Computed values

HISS+SOC gives orthorhombic ordered In$_{0.75}$Ga$_{0.25}$P (space group Pmm2, #25) a theoretical smallest direct gap of 1.916 eV. In the lab, In0.75Ga0.25P (P63mc) shows a band gap of 1.6 eV (nanostructure, 10 K, photoluminescence assigned to band-to-band emission).

HSE06 gives orthorhombic Cr$_{3}$WSi$_{8}$ (space group C222, #21) a bulk modulus of 229 GPa.

PBEsol predicts that tetragonal CaHgF$_{4}$ (space group P4/mmm, #123) has a theoretical smallest direct gap of 2.375 eV.

PET-MAD-S 1.6 (machine-learned potential) predicts that tetragonal ordered Sr$_{0.5}$Ca$_{1.5}$Li (space group P4mm, #99) has a bulk modulus of 15 GPa.

PBEsol predicts that rhombohedral zinc silicon nitride (ZnSiN$_{2}$) (space group R3m, #160) has an elastic constant C13 of 97.01 GPa, an elastic constant C33 of 371.0 GPa, an elastic constant C44 of 76.86 GPa, a Poisson's ratio (Hill average) of 0.286, a longitudinal speed of sound in a polycrystal of 8.014 km/s and a transverse speed of sound in a polycrystal of 4.385 km/s.

HSE06 predicts that orthorhombic Sr$_{2}$CdBi$_{2}$ (space group Cmc2$_{1}$, #36) has a theoretical band gap of 0.46 eV.

r²SCAN gives rhombohedral perovskite lanthanum gallate a lowest optical phonon at the zone centre (negative if imaginary) of 36.37 cm⁻¹, a mean electronic relative permittivity of 4.647, a long-wavelength refractive index (mean over directions) of 2.156 and a birefringence (extraordinary less ordinary index) of -0.052.

PBEsol predicts that tetragonal Co$_{3}$ZnAl$_{2}$ (space group P4/mmm, #123) has an elastic constant C33 of 294.9 GPa, an elastic constant C44 of 150.4 GPa, a Poisson's ratio (Hill average) of 0.247, a longitudinal speed of sound in a polycrystal of 6.913 km/s, a transverse speed of sound in a polycrystal of 4.008 km/s and an elastic Debye temperature of 591.1 K.

r²SCAN gives MgBe3Se3Te (space group Pmm2) a lowest optical phonon at the zone centre (negative if imaginary) of 73.77 cm⁻¹.

PBEsol gives rhombohedral Ti$_{2}$GaN (space group R3m, #160) an energy of formation of -1.32 eV per atom.

GFN1-xTB (tight binding) gives 4H-silicon carbide (-1.5% (10$\bar{1}$0) biaxial strain) an energy relative to the unstrained cell of 7.386 meV/atom and a mean in-plane stress, positive in tension of -7.095 GPa.

WC gives triclinic ordered AgAl$_{0.5}$Ga$_{0.5}$S$_{1.5}$Te$_{0.5}$ (space group P1, #1) a volume of 22.9 Å³ per atom.

HISS predicts that Nb2Mn3Sn (space group R-3m) has a density of states within about 0.2 eV of the Fermi level of 0.400 states/eV per atom, a spin polarisation near the Fermi level of -4.94 % and a largest spin moment on one atom of 4.256 μB.

PBEsol predicts that rhombohedral NaB$_{2}$NbO$_{6}$ (space group R$\bar{3}$, #148) has a volume of 11.0 Å³ per atom.

r²SCAN gives trigonal Zr$_{2}$CN$_{4}$ (space group P$\bar{3}$m1, #164) a density of 4.724 g/cm³, a mean distance to the nearest neighbour of 1.730 Å, a lattice constant a of 3.552 Å, a lattice constant c of 8.057 Å and a mean distance from the Zr site to its 4 nearest neighbours of 2.125 Å.

PBEsol gives Ga2O3 (space group Ia-3) (at 4.5 GPa) (remark: without LO-TO splitting) a top optical phonon of 715 cm⁻¹. In the lab, Ga2O3 (beta (monoclinic), C2/m) at ambient pressure shows a highest zone-centre phonon of 766.2 cm⁻¹ (single crystal, Raman spectroscopy).

HSE06 predicts that cubic LaIn$_{2}$ (space group Fd$\bar{3}$m, #227) has a density of states within about 0.2 eV of the Fermi level of 0.495 states/eV per atom.

LDA gives tetragonal LaSn$_{2}$ (space group I4$_{1}$/amd, #141) (remark: doubtful: the cell is unstable against strain in DFT) an elastic constant C11 of 93.64 GPa, an elastic constant C12 of 48.55 GPa, an elastic constant C13 of 38.96 GPa, an elastic constant C33 of 101.7 GPa and an elastic constant C44 of -10.82 GPa.

r²SCAN predicts that monoclinic TlPS$_{2}$Se$_{2}$ (space group C2, #5) (remark: doubtful) has a mean electron mass of 0.34 electron masses.

PET-MAD-S 1.6 (machine-learned potential) predicts that trigonal Ti$_{3}$NbAl$_{2}$N$_{2}$ (space group P3m1, #156) has a shear modulus (Hill average) of 114.7 GPa, a Young's modulus (Hill average) of 273.2 GPa, an elastic constant C11 of 277.6 GPa, an elastic constant C12 of 53.78 GPa, an elastic constant C13 of 97.74 GPa and an elastic constant C33 of 279.5 GPa.

LDA gives MoSi2-type Ti2Pd (space group I4/mmm) a volume of 15.1 Å³ per atom. In experiments on Ti2Pd (I4/mmm), the volume is 16.00 Å³/atom (diffraction).

vdW-DF-cx predicts that Zr2Te (space group P-3m1) has a volume of 24.2 Å³ per atom.

PET-OMat-S (machine-learned potential) gives monoclinic ordered CdSnP$_{0.5}$Sb$_{1.5}$ (space group C2, #5) a bulk modulus of 38 GPa.

PBEsol gives MAX-phase V$_{2}$CGe ([1$\bar{1}$00], [11$\bar{2}$0] shear strain component = +1.12%) a density of states within about 0.2 eV of the Fermi level of 0.656 states/eV per atom, an energy relative to the unstrained cell of 0.454 meV/atom and a shear stress of 1.098 GPa.